Simulation summary

formula	symmetry	case	theory	remark	result	observed
yttrium aluminum oxide (YAlO3)	R-3c	under biaxial strain of -1% in the (0001) plane	PBE	-	lattice strain Δd/d0 of the (0001) planes 0.491 %	-
cotunnite-type BaH2	-	-	PET-OMAD-S (machine-learned potential)	-	atomic volume 17.7 Å³/atom	volume 18.54 Å³/atom (diffraction)
barium strontium hafnium oxide (BaSrHf2O6)	P4/mmm	-	PBE+U	-	calculated band gap 3.62 eV	-
ordered NiGe0.4Si0.6	P4/mmm	-	SevenNet-0 (machine-learned potential)	doubtful: it relaxed to a cell whose proportions differ from the given one's by over 8%	formation enthalpy -0.27 eV atom⁻¹	-
BaSrHfTiO6	F-43m	-1.5% biaxial strain in the (001) plane	r2SCANh	-	calculated lowest direct bandgap 3.807 eV	-
CrCoSeTe	P3m1	-	PBEsol	-	total magnetic moment per atom 1.21 Bohr magnetons per atom	-
indium gallium aluminum phosphide (InGaAlP3)	Cm	ε_[010] = -0.5%, uniaxial	PBEsol	-	cell length a 13.11 Å; b 3.929 Å; lattice parameter c 5.610 Å; ρ_calc 3.869 g/cm^3; mean nearest-neighbour (NN) spacing 2.384 Å; minimum distance from In to its nearest neighbors 2.515 Å	-
B2 CsCl	-	under biaxial strain of +1.5% in the (001) plane	revPBE	-	minimum optical phonon frequency ω_min at the Γ point (imaginary modes negative) 62.81 cm^-1	-